Simulation summary

As measured, NaCl (Fm-3m) has a volume of 22.42 Å³/atom (295 K, diffraction). According to DFT (PBE), B2 NaCl (Pm-3m) has a V/N of 22 Å3/atom.